[HSE06] tetragonal Bi3O2S3 (I4/mmm): calculated minimum direct energy gap = 0.87 eV
[r²SCAN+U+rVV10] triclinic Mn2O12Si4Ti (P-1): calculated minimum direct energy gap = 1.93 eV
[HSE06] rhombohedral lutetium oxide (Lu2O3) (R-3c): calculated minimum direct energy gap = 5.86 eV, calculated band gap in the presence of spin-orbit coupling = 5.83 eV, mass density = 9.63 g/cc, E_compound − E_competing phases = 47 meV atom⁻¹ [experiment: Lu2O3 (cubic, Ia-3): band gap 5.8 eV, density 9.41 g/cm³ (298 K)]
[HSE06] cubic double perovskite AlNbO6Sr2: calculated minimum direct energy gap = 4.52 eV
[HSE06] monoclinic S5TeW3 (Pm): calculated minimum direct energy gap = 1.70 eV
[r²SCAN+rVV10] BaY2SiO3N2 (I4cm): calculated minimum direct energy gap = 3.18 eV
[HSE06] MgSi2B12 (Cmc21): calculated minimum direct energy gap = 2.86 eV
[HSE06] tetragonal nickel titanium oxide (NiTi2O6) (P4_2/mnm): calculated minimum direct energy gap = 1.03 eV
[HSE06] orthorhombic magnesium aluminum oxide (Mg2Al2O5) (Pmma): calculated minimum direct energy gap = 5.99 eV, mass density = 3.61 g/cc, E_compound − E_competing phases = 39 meV atom⁻¹
[HSE06] cubic NaO4PRb2 (P2_13): calculated minimum direct energy gap = 5.74 eV
[HSE06] tetragonal thallium titanium oxide (Tl4TiO4) (P4_2/n): calculated minimum direct energy gap = 2.58 eV
[HSE06] B4 MgSe: calculated minimum direct energy gap = 3.64 eV [experiment: MgSe (zinc blende, F-43m): band gap 4.05 eV (300 K)]
[r2SCAN] Pa3SbN4 (P4/mmm): calculated minimum direct energy gap = 0.44 eV
[HSE06] monoclinic N2SiSr (P2_1/c): calculated minimum direct energy gap = 4.21 eV [experiment: band gap 4.2 eV (powder, diffuse reflectance)]
[HSE06] Mg2InSbN4 (Pmn21): calculated minimum direct energy gap = 2.24 eV
[HSE06] triclinic As5CuMgSiSn2 (P1): calculated minimum direct energy gap = 0.84 eV, calculated band gap in the presence of spin-orbit coupling = 0.77 eV
[HSE06] triclinic Sm4(HO2)(SeO4)4(OH)3·4H2O (P1) (remark: 4f levels left out): calculated minimum direct energy gap = 4.65 eV, calculated band gap in the presence of spin-orbit coupling = 4.57 eV
[HSE06] ZnO (Pmmn): calculated minimum direct energy gap = 2.65 eV [experiment: ZnO (P63mc): band gap 3.34 eV]
[HSE06] Zn3As2Se6 (I-43m): calculated minimum direct energy gap = 2.82 eV, calculated band gap in the presence of spin-orbit coupling = 2.64 eV
[HSE06] tetragonal zinc hydride (ZnH2) (I-42d): calculated minimum direct energy gap = 5.69 eV
[HSE06] rhombohedral I2O12Zn5 (R3): calculated minimum direct energy gap = 2.68 eV, calculated band gap in the presence of spin-orbit coupling = 2.60 eV
[r²SCAN+U] LiCaMnV2(PO4)3 (Cc): calculated minimum direct energy gap = 2.20 eV
[HSE06] rhombohedral AlLiMg2Se3Te (R-3m): calculated minimum direct energy gap = 2.26 eV
[HSE06] LaTaO4 (P21): calculated minimum direct energy gap = 4.99 eV, calculated band gap in the presence of spin-orbit coupling = 4.93 eV, mass density = 7.76 g/cc, E_compound − E_competing phases = -52 meV atom⁻¹